At the GGA-PBEsol level, MgSiO3 in R32 shows an electron effective mass of 0.38 m₀. According to mBJ, ordered Cd0.6Zn0.4S0.6Se0.4 in R3m ([1-100] axis strained uniaxially by -1.5%) has an electron effective mass of 0.22 m₀. According to r²SCAN, kutnohorite CaMnC2O6 (keeping the CaMgC2O6 lattice) has an electron effective mass of 1.48 m₀. According to LDA, 2H-WS2 ((0001) plane strained biaxially by +3%) has an electron effective mass of 0.40 m₀. At the GGA-PBEsol level, Ga2Al2SbAs3 in Amm2 shows an electron effective mass of 0.06 m₀. At the SCAN level, wurtzite ZnS ((10-10) plane strained biaxially by -0.75%) shows an electron effective mass of 0.20 m₀. When unstrained ZnS (P63mc) is measured, the electron mass is 0.28 m_e (experimental value quoted from Madelung's 1992 compilation). At the LDA level, ordered WS0.5Se1.5 in Pmn2_1 ((001) plane strained biaxially by -2.25%) (remark: doubtful) shows an electron effective mass of 0.39 m₀. According to GGA-PBEsol, MgLa2TiO6 in P4/mmm (remark: doubtful) has an electron effective mass of 0.61 m₀. According to LDA (VWN), a 2D form of PtSe2 (uniaxial strain of +1% in the sheet plane, transverse to the shortest primitive vector, no Poisson relaxation) (remark: doubtful) has an electron effective mass of 0.28 m₀. At the LDA level, Al3BP4 in R3m shows an electron effective mass of 0.35 m₀. At the PBEsol+D3(BJ) level, CuSbF2Cl2 in Pmn2_1 shows an electron effective mass of 0.62 m₀. According to GGA-PBE, pyrochlore Bi2Sn2O7 ([001] axis strained uniaxially by +1%) has an electron effective mass of 0.39 m₀.